First-principles data

[DFT (r2SCAN)] beta-Y2Si2O7, Cd atom occupying a Si lattice site (Cd_Si), 1 of 6 replaced: computed widest band gap in the vicinity of the Fermi level = 3.761 eV, computed ε(lowest unoccupied) − ε(highest occupied) = 0.399 eV
[hybrid DFT (HSE06)] Mo2S3Te, Re substituting for Mo (next to 4 S and 2 Te) in a sheet, 1 in 12: computed widest band gap in the vicinity of the Fermi level = 1.440 eV, computed ε(lowest unoccupied) − ε(highest occupied) = 0.000 eV
[HSE12] NaLa2NbO6 (R3, no. 146), Ce atom occupying a La lattice site (Ce_La) (site 2 of 2), 1 of 6 replaced (remark: doubtful): computed widest band gap in the vicinity of the Fermi level = 4.254 eV
[HISS] Cd4S3Te (P-4m2, no. 115), neutral Te vacancy defect (Vac_Te), 32 atoms per supercell: computed widest band gap in the vicinity of the Fermi level = 1.800 eV, computed ε(lowest unoccupied) − ε(highest occupied) = 1.800 eV
[hybrid DFT (HSE06)] BaAg2SiS3Se (Cm, no. 8), Br atom occupying a Se lattice site (Br_Se), 1 of 4 replaced: computed widest band gap in the vicinity of the Fermi level = 1.440 eV, computed ε(lowest unoccupied) − ε(highest occupied) = 0.000 eV
[DFT (r2SCAN)] Cs2PdTe2 (Pbam, no. 55): computed widest band gap in the vicinity of the Fermi level = 1.246 eV, computed ε(lowest unoccupied) − ε(highest occupied) = 1.246 eV
[DD-PBE0] pyrochlore Lu2Ti2O7, W atom occupying a Ti lattice site (W_Ti), 1 of 8 replaced: computed widest band gap in the vicinity of the Fermi level = 2.589 eV, computed ε(lowest unoccupied) − ε(highest occupied) = 0.867 eV, total spin magnetic moment of the cell = 2 Bohr magnetons
[r2SCAN0] Mg2Cd3ZnSe6 (Cm, no. 8), neutral Mg vacancy defect (Vac_Mg) (site 1 of 2), 36 atoms per supercell: computed widest band gap in the vicinity of the Fermi level = 2.036 eV, largest on-site spin moment = 0.372 Bohr magnetons
[DFT-PBEsol] La6OsI10 (P-1, no. 2), neutral native Os interstitial (Os_i), 34 atoms per supercell (remark: doubtful): computed widest band gap in the vicinity of the Fermi level = 0.363 eV
[r2SCAN50] K3CuC4N4 (R3c), B substituting for C (2-fold site), 1 in 8 (remark: doubtful): computed widest band gap in the vicinity of the Fermi level = 5.311 eV
[B1WC] In5Ga3Te2Se6 (P1, no. 1), Bi atom occupying a Se lattice site (Bi_Se) (site 3 of 6), 1 of 12 replaced: computed widest band gap in the vicinity of the Fermi level = 0.577 eV, computed ε(lowest unoccupied) − ε(highest occupied) = 0.000 eV
[hybrid DFT (HSE06)] Li2CaThTe4 (P2/m), neutral Li vacancy (site 2 of 2), 32-atom cell: computed widest band gap in the vicinity of the Fermi level = 1.508 eV, computed ε(lowest unoccupied) − ε(highest occupied) = 0.000 eV
[HSE03] CuGaBr4 (I-4): computed widest band gap in the vicinity of the Fermi level = 3.264 eV, computed ε(lowest unoccupied) − ε(highest occupied) = 3.264 eV
[hybrid DFT (HSE06)] stannite Cu2ZnGeSe4, Te atom occupying a Cu lattice site (Te_Cu), 1 of 10 replaced: computed widest band gap in the vicinity of the Fermi level = 0.254 eV, computed ε(lowest unoccupied) − ε(highest occupied) = 0.000 eV; vs lab value: undoped Cu2ZnGeSe4 (phase not stated): band gap 1.6 eV (direct)
[hybrid DFT (HSE06)] cubic K3Bi, Se atom occupying a Bi lattice site (Se_Bi), 1 of 8 replaced: computed widest band gap in the vicinity of the Fermi level = 0.455 eV, computed ε(lowest unoccupied) − ε(highest occupied) = 0.000 eV
[DFT (LDA)] Cs2Ni3S4 (P6_3/mmc, no. 194), Br atom occupying a S lattice site (Br_S) (site 1 of 2), 1 of 16 replaced (remark: doubtful: the moment doesn't fit the electron count, so bands are partly filled on this k-mesh): computed widest band gap in the vicinity of the Fermi level = 0.281 eV, computed ε(lowest unoccupied) − ε(highest occupied) = 0.000 eV
[vdW-DF-cx] γ-K2CO3, neutral K vacancy defect (Vac_K) (12-fold site), 24 atoms per supercell: computed widest band gap in the vicinity of the Fermi level = 4.242 eV, computed ε(lowest unoccupied) − ε(highest occupied) = 0.000 eV
[hybrid DFT (HSE06)] Ba2P7Br (P21/m): computed widest band gap in the vicinity of the Fermi level = 2.368 eV, computed ε(lowest unoccupied) − ε(highest occupied) = 2.368 eV
[hybrid DFT (HSE06)] BaCuAs (P2_13, no. 198): computed widest band gap in the vicinity of the Fermi level = 1.443 eV, computed ε(lowest unoccupied) − ε(highest occupied) = 1.443 eV
[hybrid DFT (HSE06)] powellite (CaMoO4), Si atom occupying an O lattice site (Si_O), 1 of 16 replaced: computed widest band gap in the vicinity of the Fermi level = 1.509 eV, computed ε(lowest unoccupied) − ε(highest occupied) = 1.509 eV, total spin magnetic moment of the cell = 0.000 Bohr magnetons, largest on-site spin moment = 0.500 Bohr magnetons; vs lab value: undoped CaMoO4 (tetragonal scheelite, I41/a): band gap 3.79 eV (powder, UV-vis diffuse reflectance)
[mTASK] chalcopyrite ZnGeAs2, Re atom occupying a Zn lattice site (Re_Zn), 1 of 8 replaced: computed widest band gap in the vicinity of the Fermi level = 0.595 eV, computed ε(lowest unoccupied) − ε(highest occupied) = 0.000 eV; vs lab value: undoped ZnGeAs2 (chalcopyrite, I-42d): band gap 1.15 eV (300 K)
[hybrid DFT (HSE06)] SrCu2GeSe4 (Ama2, no. 40), Ga atom occupying a Ge lattice site (Ga_Ge), 1 of 4 replaced: computed widest band gap in the vicinity of the Fermi level = 1.729 eV, computed ε(lowest unoccupied) − ε(highest occupied) = 0.000 eV
[DFT (r2SCAN)] Ca4Te3Se (Pm-3m, no. 221), neutral Te-on-Se antisite defect (Te_Se), 32 atoms per supercell: computed widest band gap in the vicinity of the Fermi level = 1.993 eV, computed ε(lowest unoccupied) − ε(highest occupied) = 1.993 eV
[WC] Zn2GeSiN4 (I-4, no. 82), Bi atom occupying a Ge lattice site (Bi_Ge), 1 of 4 replaced (remark: doubtful: the moment doesn't fit the electron count, so bands are partly filled on this k-mesh): computed widest band gap in the vicinity of the Fermi level = 1.035 eV, computed ε(lowest unoccupied) − ε(highest occupied) = 0.000 eV